Calculated properties

Formula & Symmetry & expt. & Functional & Remark & Result \\
\hline
olivine LiNiPO$_4$ & - & - & r²SCAN+D4 & with HSE06's ε∞ & highest zone-center phonon frequency with LO-TO splitting 1184 cm^-1 \\
LiBa$_4$Ta$_3$O$_{12}$ & P6$_3$mc & - & DFT-r2SCAN & - & theoretical direct band gap 3.71 eV \\
ZrSiS & P4/nmm & a = 3.544 Å (tetragonal) & BLYP & - & unit-cell parameter a 3.613 Å; lattice parameter c 8.308 Å \\
Na$_3$VB$_6$O$_{13}$ & P2$_1$2$_1$2$_1$ & - & vdW-DF2 & - & ΔH$_f$ -2.6 eV/atom \\
orthorhombic FeSe$_2$ & - & - & r²SCAN+D4 & - & second-order elastic constant C$_{33}$ 251 GPa; second-order elastic constant C$_{44}$ 80.3 GPa; second-order elastic constant C$_{66}$ 121 GPa \\
Ca2CuO3 & Immm & Debye temperature = 521 K (single crystal, calorimetric, heat capacity) & RPBE & - & sound velocity, longitudinal 6.55 km s⁻¹; shear sound velocity 3.68 km s⁻¹; Debye characteristic temperature 500 K \\
Heusler Pd$_2$HfIn & - & a = 6.534 Å (polycrystal, powder X-ray diffraction) & rev-vdW-DF2 & - & unit-cell parameter a 6.547 Å \\
defect chalcopyrite ZnGa$_2$S$_4$ & I$\bar{4}$ & a = 5.274, c = 10.44 Å (defect chalcopyrite, 298 K, structure uncertain) & RPBE & - & unit-cell parameter a 5.466 Å; lattice parameter c 10.641 Å \\
CeB$_4$ & P4/mbm & - & revTPSS & - & total magnetic moment per atom 0.0 μB per atom \\
hexagonal Sc$_3$In & P6$_3$/mmc & - & BEEF-vdW & - & ΔH$_f$ -0.3 eV/atom \\
C15 GdIr$_2$ & - & saturation moment per atom = 2.3 μB (MgCu2 type, 0 K) & DFT-PBEsol & - & total magnetic moment per atom 2.3 μB per atom \\
C14 ScMn2 & P63/mmc & - & vdW-DF2 & - & atomic volume 15 Å3/atom \\